K2SeO in P63mc, no. 186, -0.8% uniaxial strain parallel to [0001]; r²SCAN+D4; calculated smallest direct gap: 1.382 eV
Pt3S2Se4 in Cm; DFT-LDA (remark: doubtful: it includes the strain energy of another functional's geometry); energy relative to the C2/m order with 50% unlike pairs: -0.912 meV/atom
GeSi2N4 in Pm, -0.8% uniaxial strain along [001]; DFT (PBEsol); longest distance from Ge to its first shell of neighbours: 1.833 Å; mean transverse strain: 0.240 %
Fe4Co4CN in P4/mmm, no. 123; HSE06 hybrid DFT; net moment: 1.90 μB per atom
HfMnZn in Ama2, on the lattice of TaMnZn; r2SCAN meta-GGA; density of states within about 0.4 eV of the Fermi level: 0.791 states/eV per atom
VFe5Sn2Ge2 in Cm; MACE-MPA-0 (machine-learned potential); shear modulus (Hill average): 43.68 GPa; Young's modulus (Hill average): 112.6 GPa
MoSSe in P63mc, no. 186; MACE-MPA-0+D3(BJ) (machine-learned potential); elastic constant C44: 12.43 GPa; Poisson's ratio (Hill average): 0.264
tetragonal InTe in I4/mcm, -2.25% uniaxial strain along [110]; PET-OMAD-S (machine-learned potential) (remark: without LO-TO splitting); top optical phonon: 182 cm⁻¹
AuGaO2 in P4mm; r2SCAN meta-GGA; mean Fermi velocity: 2.199 10⁵ m/s
SnSSe in C2/m, no. 12, +0.5% uniaxial strain parallel to [010]; PBE+D3(BJ); energy relative to the unstrained cell: 0.183 meV/atom; uniaxial stress, positive in tension: 0.486 GPa
SnReS3Se in P3m1, no. 156; vdW-DF; density of states within about 0.2 eV of the Fermi level: 0.463 states/eV per atom; spin polarisation near the Fermi level: 50.16 %; largest spin moment on one atom: 0.821 μB
In3GaSe2S2 in P3m1, no. 156, at 6 GPa; PET-MAD-S 1.6+D3(BJ) (machine-learned potential) (remark: without LO-TO splitting); top optical phonon: 327 cm⁻¹
Hf2Ti2CN3 in Pmm2, no. 25, (010) biaxial strain, ε = -1.5%; PET-OMAD-S (machine-learned potential); energy relative to the unstrained cell: 9.799 meV/atom; mean in-plane stress, positive in tension: -10.23 GPa
TiWRu2 in P4/mmm, no. 123; DFT (PBEsol); energy of formation: -0.27 eV per atom
ordered Si0.5Ge0.5 in Ama2, no. 40; DFT (PBE); volume: 22.5 Å³ per atom
LiNbO3-type manganese(II) titanate, (0001) biaxial strain, ε = -0.75%; DFT (PBEsol); volume: 10.4 Å³ per atom [measured: unstrained MnTiO3 (R-3): volume 10.89 Å³/atom (diffraction)]